Computed values

1. β-iron phosphate: revTPSS (remark: not the ground state) largest spin moment on one atom 3.995 μB; vs lab value: FePO4 (Pnma): ordered moment = 4.15 μB (for Fe, at 2 K, by neutron diffraction, on a powder)
2. Mn3ZnTe4 (space group P-43m, #215): r2SCAN+rVV10 largest spin moment on one atom 4.440 μB
3. Sr2Cr2O5 (space group Pbam, #55): r²SCAN largest spin moment on one atom 2.820 μB
4. CuV2S4 (space group Fd-3m): HSEsol largest spin moment on one atom 1.580 μB
5. CoO (space group I-4m2), +1.2% shear strain between [110] and [001]: LDA+U largest spin moment on one atom 2.562 μB; vs lab value: unstrained CoO (Fm-3m): ordered moment = 3.8 μB (for Co, bulk)
6. Sr6V3FeO14 (space group Amm2): r²SCAN largest spin moment on one atom 4.060 μB
7. LiMnO2 (space group P2/c), at 2 GPa: PBE0 largest spin moment on one atom 3.694 μB; vs lab value: LiMnO2 (Pmmn): ordered moment = 3.69 μB (for Mn, at 11 K, by neutron diffraction, on a powder)
8. CsVBr3 (space group P6_3/mmc, #194): GGA-PBEsol (remark: not the ground state) largest spin moment on one atom 2.472 μB; vs lab value: ordered moment = 1.87 μB (for V, neutron diffraction)
9. BaB2VO6 (space group R-3): PBE+U largest spin moment on one atom 1.030 μB
10. Ba3Ir2MnO9 (space group P63/mmc): r²SCAN largest spin moment on one atom 4.330 μB
11. RbMnW2O8 (space group C2/c, #15): PBE+U largest spin moment on one atom 3.830 μB
12. BaCaV2O6 (space group P4/mmm, #123), in the unit cell of SrCaV2O6: GGA-PBEsol (remark: doubtful) largest spin moment on one atom 0.312 μB
13. EuZn2PAs (space group P3m1, #156): revPBE largest spin moment on one atom 6.748 μB
14. Na4CuPdF8 (space group P-1, #2), -1.2% (001) biaxial strain: HSE largest spin moment on one atom 0.815 μB
15. Zr2Mo2InTe8 (space group Imm2, #44), +1% (001) biaxial strain: LAK largest spin moment on one atom 0.336 μB
16. ZnInMnO4 (space group Imma): r²SCAN largest spin moment on one atom 3.770 μB
17. Mg7Ni8Al3 (space group C2/m, #12): GGA-PBE largest spin moment on one atom 0.000 μB
18. K2Ni3SnF12 (space group R-3m, #166): PBE+U largest spin moment on one atom 1.840 μB
19. Pb2FeNbO6 (space group Fm-3m, #225), in the ferromagnetic phase: rSCAN largest spin moment on one atom 4.064 μB; vs lab value: PbFe0.5Nb0.5O3 (alloy, rhombohedral perovskite, R3): ordered moment = 2.55 μB (polycrystal, for Fe, 4.2 K, neutron diffraction)
20. Pb2TiRuO6 (space group Pmm2, #25), +1.6% (001) biaxial strain: HSE largest spin moment on one atom 1.080 μB
21. NaKNiF4 (space group I4mm), -1.2% biaxial strain in the (001) plane: LDA+U largest spin moment on one atom 1.749 μB
22. CdMnTe2 (space group Cm, #8), +2.25% shear deformation between [100] and [010]: LDA (VWN) largest spin moment on one atom 4.094 μB
23. lacunar spinel Mo4GaS8 (space group F-43m, #216): rev-vdW-DF2 largest spin moment on one atom 0.175 μB
24. TiVO4 (space group Cmmm, #65), +1.6% (100) biaxial strain: PBE+U largest spin moment on one atom 0.988 μB